We ran GGA-PBEsol on Pd2Ag3 in P-3m1 and found that its direction-averaged Drude plasma frequency is 4.750 eV, its basal-plane Drude plasma energy ħω_p is 4.341 eV, its unscreened plasma frequency along c is 5.477 eV, its direction-averaged ρλ is 15.38 10⁻¹⁶ Ω m², its resistivity–mean free path product in the basal plane is 16.13 10⁻¹⁶ Ω m² and its ρ × λ parallel to the c axis is 14.08 10⁻¹⁶ Ω m².
When α-Zr in P63/mmc is calculated with GGA-PBE (remark: doubtful), the average v_F is 2.964 10⁵ m/s.
When cubic Au2MgSc in #225 is calculated with PET-OMAD-S (machine-learned potential), the E_f is -0.77 eV/atom.
When cristobalite-like boron orthophosphate ((100) in-plane biaxial strain of +3%) is calculated with MACE-MPA-0+D3(BJ) (machine-learned potential), the energy difference ΔE with respect to the unstrained lattice is 11.27 meV atom⁻¹ and the direction-averaged in-plane stress σ_ip (positive for tension) is 5.455 GPa.
We ran GGA-PBEsol on indium mononitride (InN) (under an applied pressure of 4.5 GPa) and found that its unit-cell edge length a is 3.496 Å, its lattice parameter c is 5.642 Å, its density is 7.164 g/cm^3, its average nearest-neighbor distance ⟨d_NN⟩ is 2.131 Å, its minimum distance from In to its nearest neighbors is 2.131 Å and its longest In bond length in the first coordination shell is 2.139 Å. As measured, InN (hexagonal, P63mc) at ambient pressure has a = 3.54, c = 5.705 Å. As measured, InN (wurtzite, P63mc) at ambient pressure has a density of 6810 kg/m³, or 6.81 g/cm³ (300 K).
When gamma-MoC in P-6m2 (at 5 GPa) is calculated with GGA-PBE, the calculated electronic band gap is 0.00 eV. Experiment gives MoC (phase not stated) at ambient pressure a band gap of 0 eV (a metal, no gap).
We ran LDA on galena (PbS) in Fm-3m (at 1 GPa) and found that its bulk modulus B is 70 GPa. Measurements on PbS (Fm-3m) at ambient pressure find a bulk modulus of 52.9 GPa.
We ran RPBE on VWCN in R3m and found that its E_f is -0.26 eV/atom.
When calcite-type indium(III) borate is calculated with PET-MAD-S 1.6 (machine-learned potential), the volume per atom is 10.5 Å3/atom. When it is measured, the volume is 10.36 Å³/atom (296 K, diffraction).
We ran PBEsol on HSE06 bands + spin-orbit coupling on cubic dimagnesium silicide (Mg2Si) in #225 (+1.5% strain applied along the [001] axis) (remark: doubtful) and found that its μ_p at room temperature (isotropic average) is 184.7 cm²/(V s), its μ_p (∥ stress, 300 K) is 165.8 cm²/(V s) and its average μ_h normal to the stress axis at room temperature is 194.1 cm²/(V s). Experimentally, unstrained Mg2Si (Fm-3m) has a hole mobility of 65 cm²/(V s) (300 K, Hall mobility).
We ran GGA-PBE on B2 AuMg and found that its density of states N(E) averaged over approximately E_F ± 0.4 eV is 0.287 states/eV per atom.
We ran GGA-PBEsol on tetragonal AlGaSb2 in #115 ((001) in-plane biaxial strain of +1.2%) and found that its volume per atom is 29.2 Å3/atom.